Simulation summary

Compound & Symmetry & Method & Result & experiment \\
\hline
alpha-As2Se3 & - & GW (G₀W₀@r2SCAN) & computed band gap 2.20 eV & band gap = 1.99 eV (an indirect gap, at 10 K, by electroabsorption, on a single crystal) \\
cubic SrAuAl & #198 & DFT (r2SCAN) & reflectance (450 nm) 56 %; reflectance (550 nm) 58 %; reflectance (633 nm) 59 %; reflectance (650 nm) 59 % & - \\
BaLaS2 & R-3m & r2SCAN+rVV10 & unscreened plasma energy of free electrons 4.13 eV; lowest plasmon 1.75 eV; width of clear window above plasmon 0.10 eV; sunlight absorbed by an opaque piece 56 %; daylight through a 10 nm film 84 %; width of hyperbolic range 0.00 eV & - \\
ScPtCuAl & F-43m & DFT (r2SCAN) & interband ε2 (0.5 eV) 60; interband ε2 (0.75 eV) 14; interband ε2 (1 eV) 4.4; interband ε2 (1.25 eV) 40; interband ε2 (1.5 eV) 31; interband ε2 (2 eV) 9.3 & - \\
monoclinic ZrNbSe4 & #12 & r2SCAN+rVV10 & interband ε2 (3 eV) 4.3; interband ε2 (5 eV) 9.8 & - \\
orthorhombic Sr2Ni5Ge4 & #69 & DFT (r2SCAN) & absorption of a small sphere in water (400 to 700 nm) 22 μm²/μm³; absorption of a small sphere in water (700 to 1350 nm) 8.4 μm²/μm³ & - \\
BaRhAgSb2 & P4/nmm & r2SCAN+rVV10 & resistivity times mean free path along worst axis 37.9 ×10⁻¹⁶ Ω m² & - \\
monoclinic C16H14INO & #4 & r2SCAN + SOC & valence spin splitting 14 meV; valence spin splitting coefficient α 0.08 eV Å; conduction spin splitting 0.00 meV & - \\
trigonal Ac2GeCl2 & #164 & hybrid DFT (HSE06) & computed least direct gap 1.12 eV; computed band gap with spin-orbit coupling 1.00 eV; computed least direct gap with spin-orbit coupling 1.04 eV & - \\
monoclinic ZnIn4Sn & #14 & DFT (r2SCAN) & volume 25.5 Å³/atom & - \\
triclinic C16H12O10 & #2 & r2SCAN+rVV10 & mean Bader charge (C) 0.48 e; mean Bader charge (H) 0.39 e; mean Bader charge (O) -1.24 e & - \\
Zr4Co2In5 & P2/m & DFT (r2SCAN) & mean Bader basin volume (Zr) 15.9 Å³; mean Bader basin volume (Co) 17.1 Å³; mean Bader basin volume (In) 25.1 Å³ & - \\
cubic Rb4LiZn3F12 & #229 & DFT (r2SCAN) & bulk modulus 62 GPa & - \\
monoclinic AsTeSe4 & #12 & r2SCAN+rVV10 & bulk modulus 37 GPa & - \\
cubic ScTiIrZn & #216 & DFT (r2SCAN) & interband ε2 (0.5 eV) 61; interband ε2 (0.75 eV) 53; interband ε2 (1 eV) 44; interband ε2 (1.25 eV) 35; interband ε2 (1.5 eV) 27; interband ε2 (2 eV) 14 & - \\
orthorhombic Ti3V & #63 & DFT (r2SCAN) & field gradient Vzz (V) 0.35 ×10²¹ V/m²; field gradient's asymmetry (V) 0.58; quadrupole coupling size (V) 0.434 MHz; highest NQR line (V) 0.090 MHz & - \\
BaLaBS4 & P21/m & DFT (r2SCAN) & electron density of states mass 1.6 m_e; effective density of conduction states at 300 K 5.1e+19 per cm³; distance to the next conduction band 0.49 eV; hole mass 0.89 m_e; hole density of states mass 1.8 m_e; effective density of valence states at 300 K 6e+19 per cm³ & - \\
trigonal KSrRhCl6 & #163 & r2SCAN+rVV10 shifted to the HSE06 gap & onset of direct absorption at 1 per μm 3.71 eV; computed onset above band gap 0.04 eV; onset of direct absorption at 10 per μm 3.87 eV; direct absorption at 589 nm 0.00 per μm; efficiency of an ideal solar cell 0.5 μm thick by direct absorption 0.5 % & - \\
tetragonal HfRuAl5 & #123 & DFT (r2SCAN) & states at the Fermi level per eV per atom of its element (Hf 5d) 0.61; states at the Fermi level per eV per atom of its element (Ru 4d) 0.58; states at the Fermi level per eV per atom of its element (Al 3p) 0.20 & - \\
triclinic RbAlUS4 & #2 & r2SCAN+rVV10 shifted to the HSE06 gap & computed onset above band gap 0.00 eV; onset of direct absorption at 10 per μm 3.59 eV; direct absorption at 589 nm 0.00 per μm; efficiency of an ideal solar cell 0.5 μm thick by direct absorption 14.9 % & - \\
rhombohedral Rb6RuF12 & #148 & DFT (r2SCAN) & electrons per atom (filled shells, Rb 4p) 6.0; band centre from the valence band top (filled shells, Rb 4p) -7.35 eV; electrons per atom (filled shells, Ru 4d) 5.2; band centre from the valence band top (filled shells, Ru 4d) -5.24 eV; electrons per atom (filled shells, F 2p) 5.6; band centre from the valence band top (filled shells, F 2p) -2.06 eV & - \\
zircon-type ErAsO4 & - & DFT (r2SCAN) & formation energy -2.65 eV/atom & - \\
monoclinic ordered Rb1.5Li0.5ThTe3 & #12 & r2SCAN+rVV10 & band centre from the valence band top (filled shells, Te 5s) -9.49 eV; electrons per atom (filled shells, Te 5p) 4.8; band centre from the valence band top (filled shells, Te 5p) -1.12 eV & - \\
ScHf3Mo8 & R3m & DFT (r2SCAN) & resistivity times mean free path along worst axis 14.7 ×10⁻¹⁶ Ω m² & - \\